Simulation summary

When Ca3Au8 (space group Im-3m, cubic) is calculated with MACE-MPA-0 (machine-learned potential), the volume is 23.3 Å3/atom.

When β-NaS (+2% equibiaxial strain in (0001)) is calculated with GGA-PBE, the volume is 23.4 Å3/atom. When unstrained NaS (R-3m) is measured, the volume is 26.23 Å³/atom (diffraction).

We ran MACE-MPA-0+D3(BJ) (machine-learned potential) on InAl5Sb6 (space group P31m, trigonal) and found that its volume is 29.8 Å3/atom.

We ran r²SCAN on Ba2HfPbO6 (space group P4/mmm, tetragonal) and found that its volume is 15.1 Å3/atom.

We ran MACE-MPA-0 (machine-learned potential) on ZnSiO3 ilmenite (under 4.5 GPa pressure) and found that its volume is 9.1 Å3/atom. Measurements on ZnSiO3 (C2/c) at ambient pressure find a volume of 11.05 Å³/atom (diffraction).

When ordered In0.75Ga0.25Te (space group I422, tetragonal) (under 1.5 GPa pressure) is calculated with r²SCAN, the volume is 30.4 Å3/atom.

When ScAl5N6 (space group R32, rhombohedral) is calculated with MACE-MPA-0+D3(BJ) (machine-learned potential), the volume is 10.2 Å3/atom.

We ran GGA-PBEsol on SrCd3F8 (space group Pm-3m) (at 2 GPa) and found that its volume is 13.5 Å3/atom.

We ran DFT-LDA on cristobalite-type GeO2 (space group P41212, tetragonal) (+1.2% equibiaxial strain in (001)) and found that its volume is 14.0 Å3/atom. As measured, unstrained GeO2 (P42/mnm) has a volume of 9.21 Å³/atom (diffraction).

We ran GGA-PBEsol on HfTa2W2C5 (space group Imm2, orthorhombic) and found that its volume is 10.9 Å3/atom.

We ran GGA-PBE on ordered Cd0.5Hg0.5Se (space group Pmn21, orthorhombic) and found that its volume is 30.4 Å3/atom.

We ran r²SCAN on CeNiSn (space group P63/mmc, hexagonal) and found that its volume is 22.0 Å3/atom. As measured, CeNiSn (Pnma) has a volume of 21.77 Å³/atom (diffraction).

We ran GGA-PBE on ordered MgSn0.5Ge0.5O3 (space group R3, rhombohedral) (-1% equibiaxial strain in (11-20)) and found that its volume is 10.6 Å3/atom.

We ran PET-OMat-S (machine-learned potential) on Hf3Ti2NbN6 (space group Amm2, orthorhombic) and found that its volume is 10.9 Å3/atom.

When Au4NBr (space group I-4m2, tetragonal) is calculated with GGA-PBEsol, the volume is 18.4 Å3/atom.

We ran PET-MAD-S 1.6 (machine-learned potential) on Ga2AlSb3 (space group P3m1, trigonal) and found that its volume is 29.1 Å3/atom.

When Te (space group Pm-3m, cubic) is calculated with GGA-PBEsol, the volume is 31.1 Å3/atom. In the lab, Te (P3121) shows a volume of 33.94 Å³/atom (diffraction).

When SnO2 (space group Fd-3m) is calculated with GGA-PBE, the volume is 29.6 Å3/atom. Experiment gives SnO2 (P42/mnm) a volume of 11.92 Å³/atom (diffraction).

We ran GGA-PBEsol on rhombohedral Sb (space group R-3m, rhombohedral) (-2% equibiaxial strain in (0001)) and found that its volume is 29.3 Å3/atom. When unstrained Sb (R-3m) is measured, the volume is 29.99 Å³/atom (78 K, diffraction).

We ran RPBE on InGaCdO4 (space group R3m, rhombohedral) and found that its volume is 13.8 Å3/atom.

When Fe4Co (space group Fmmm, orthorhombic) (+2% strain applied along the [010] axis) is calculated with MACE-MPA-0 (machine-learned potential), the volume is 11.9 Å3/atom.

When Ag3MnFe2O6 (space group P-3m1, trigonal) is calculated with PBE+U, the volume is 12.9 Å3/atom.

When GeSb2Se2Te2 (space group R3m, rhombohedral) is calculated with DFT-LDA, the volume is 27.0 Å3/atom.

When perovskite KMgF3 (+1.5% strain applied along the [110] axis) is calculated with PET-OMat-S (machine-learned potential), the volume is 13.4 Å3/atom. Measurements on unstrained KMgF3 (Pm-3m) find a volume of 12.70 Å³/atom (diffraction).